Calculated properties

We ran DFT-PBEsol on Al4As3Bi [P-43m] and found that its VRH Poisson's ratio is 0.271, its polycrystalline P-wave velocity is 4.901 km/s, its transverse acoustic velocity v_T in polycrystalline form is 2.745 km/s and its elastic Debye temperature θ_D is 311.3 K.
When La3CSb [Pm-3m] is calculated with DFT (LDA), the VRH Poisson's ratio is 0.263, the polycrystalline P-wave velocity is 4.314 km/s, the transverse acoustic velocity v_T in polycrystalline form is 2.448 km/s and the elastic Debye temperature θ_D is 271.2 K.
When Nb2AsP [Imm2] is calculated with DFT-PBEsol, the VRH Poisson's ratio is 0.261, the polycrystalline P-wave velocity is 6.702 km/s, the transverse acoustic velocity v_T in polycrystalline form is 3.810 km/s and the elastic Debye temperature θ_D is 496.9 K.
We ran vdW-DF-cx on ScTaAl4 [F-43m] and found that its VRH Poisson's ratio is 0.187, its polycrystalline P-wave velocity is 6.699 km/s, its transverse acoustic velocity v_T in polycrystalline form is 4.158 km/s and its elastic Debye temperature θ_D is 535.8 K.
We ran DFT-HSE06 on V3SnN [Pm-3m] and found that its VRH Poisson's ratio is 0.313, its polycrystalline P-wave velocity is 6.862 km/s, its transverse acoustic velocity v_T in polycrystalline form is 3.580 km/s and its elastic Debye temperature θ_D is 512.4 K.
When V6PtMg [Pm-3] is calculated with DFT-PBEsol, the VRH Poisson's ratio is 0.324, the polycrystalline P-wave velocity is 6.013 km/s, the transverse acoustic velocity v_T in polycrystalline form is 3.071 km/s and the elastic Debye temperature θ_D is 427.8 K.
We ran DFT-PBEsol on Li4HgP2 [R-3m] (remark: doubtful: two programs disagree under PBEsol) and found that its VRH Poisson's ratio is 0.346.
We ran DFT-PBEsol on rock-salt zinc monoxide [Fm-3m] and found that its VRH Poisson's ratio is 0.337, its polycrystalline P-wave velocity is 6.387 km/s, its transverse acoustic velocity v_T in polycrystalline form is 3.168 km/s and its elastic Debye temperature θ_D is 495.3 K. In the lab, ZnO (P63mc) shows a Poisson's ratio of 0.35 and a transverse speed of sound of 2.945 km/s (300 K). In the lab, ZnO (hexagonal, point group 6mm, P63mc) shows a longitudinal speed of sound of 6400 m/s (single crystal, extensional mode). In the lab, ZnO (wurtzite, P63mc) shows a Debye temperature of 416 K (extrapolated to 0 K).
When HfV3C4 [Pm-3m] is calculated with DFT-HSE06, the VRH Poisson's ratio is 0.208, the polycrystalline P-wave velocity is 8.561 km/s, the transverse acoustic velocity v_T in polycrystalline form is 5.200 km/s and the elastic Debye temperature θ_D is 802.9 K.
When Ta3PtN [Pm-3m] is calculated with BEEF-vdW, the VRH Poisson's ratio is 0.340, the polycrystalline P-wave velocity is 4.752 km/s, the transverse acoustic velocity v_T in polycrystalline form is 2.339 km/s and the elastic Debye temperature θ_D is 316.3 K.
When Hf3ZrCN3 [Pm-3m] is calculated with DFT-r2SCAN, the VRH Poisson's ratio is 0.225, the polycrystalline P-wave velocity is 6.634 km/s, the transverse acoustic velocity v_T in polycrystalline form is 3.952 km/s and the elastic Debye temperature θ_D is 571.2 K.
When NaCl-type strontium monoselenide is calculated with DFT (LDA), the VRH Poisson's ratio is 0.240, the polycrystalline P-wave velocity is 4.382 km/s, the transverse acoustic velocity v_T in polycrystalline form is 2.562 km/s and the elastic Debye temperature θ_D is 275.7 K.
When Ni2SnO4 [Fd-3m] is calculated with MACE-MPA-0 (machine-learned potential) (remark: not the ground state), the VRH Poisson's ratio is 0.359, the polycrystalline P-wave velocity is 6.254 km/s, the transverse acoustic velocity v_T in polycrystalline form is 2.934 km/s and the elastic Debye temperature θ_D is 436.9 K.
We ran PET-OMAD-S (machine-learned potential) on antifluorite dimagnesium stannide [Fm-3m] and found that its VRH Poisson's ratio is 0.292, its polycrystalline P-wave velocity is 4.533 km/s, its transverse acoustic velocity v_T in polycrystalline form is 2.455 km/s and its elastic Debye temperature θ_D is 277.1 K. Experimentally, it has a Debye temperature of 340 K (from elastic constants, from measured elastic constants).
We ran MACE-MPA-0 (machine-learned potential) on Ba3GeS5 [P-43m] and found that its VRH Poisson's ratio is 0.359, its polycrystalline P-wave velocity is 3.963 km/s, its transverse acoustic velocity v_T in polycrystalline form is 1.858 km/s and its elastic Debye temperature θ_D is 194.9 K.
When NbIrSi [F-43m] is calculated with DFT-PBEsol, the VRH Poisson's ratio is 0.324, the polycrystalline P-wave velocity is 5.767 km/s, the transverse acoustic velocity v_T in polycrystalline form is 2.946 km/s and the elastic Debye temperature θ_D is 381.9 K.
When ScAu4Al [F-43m] is calculated with WC, the VRH Poisson's ratio is 0.384, the polycrystalline P-wave velocity is 3.728 km/s, the transverse acoustic velocity v_T in polycrystalline form is 1.617 km/s and the elastic Debye temperature θ_D is 204.5 K.
We ran DFT-PBEsol on CSi7 [R3] and found that its VRH Poisson's ratio is 0.196, its empirically predicted hardness H_V is 6.251 GPa, its polycrystalline P-wave velocity is 6.137 km/s, its transverse acoustic velocity v_T in polycrystalline form is 3.772 km/s and its elastic Debye temperature θ_D is 503.9 K.
We ran DFT-HSE06 on V2Rh [Fd-3m] and found that its VRH Poisson's ratio is 0.338, its polycrystalline P-wave velocity is 6.311 km/s, its transverse acoustic velocity v_T in polycrystalline form is 3.124 km/s and its elastic Debye temperature θ_D is 444.7 K.
We ran DFT-PBEsol on TaMoRuPt [Pmmm] and found that its VRH Poisson's ratio is 0.295, its polycrystalline P-wave velocity is 5.482 km/s, its transverse acoustic velocity v_T in polycrystalline form is 2.956 km/s and its elastic Debye temperature θ_D is 397.5 K.
We ran DFT-PBEsol on Y2GaGe [Amm2] and found that its VRH Poisson's ratio is 0.215, its polycrystalline P-wave velocity is 5.171 km/s, its transverse acoustic velocity v_T in polycrystalline form is 3.116 km/s and its elastic Debye temperature θ_D is 363.2 K.
When Sr6ZrO8 [Fm-3m] is calculated with vdW-DF3-opt2, the VRH Poisson's ratio is 0.237, the polycrystalline P-wave velocity is 5.951 km/s, the transverse acoustic velocity v_T in polycrystalline form is 3.493 km/s and the elastic Debye temperature θ_D is 446.2 K.
We ran DFT-PBEsol on Ca2AlTaO6 [Fm-3m] and found that its VRH Poisson's ratio is 0.256, its polycrystalline P-wave velocity is 7.671 km/s, its transverse acoustic velocity v_T in polycrystalline form is 4.394 km/s and its elastic Debye temperature θ_D is 648.8 K.
When face-centered cubic elemental ruthenium is calculated with PET-OMAD-S (machine-learned potential), the VRH Poisson's ratio is 0.241, the polycrystalline P-wave velocity is 6.913 km/s, the transverse acoustic velocity v_T in polycrystalline form is 4.038 km/s and the elastic Debye temperature θ_D is 561.8 K. As measured, Ru (P63/mmc) has a longitudinal speed of sound of 6.78 km/s (single crystal, 295 K). As measured, Ru (hcp, P63/mmc) has a Poisson's ratio of 0.25 (298 K, annealed) and a transverse speed of sound of 3740 m/s. As measured, Ru (hexagonal, P63/mmc) has a Debye temperature of 600 K (approximate).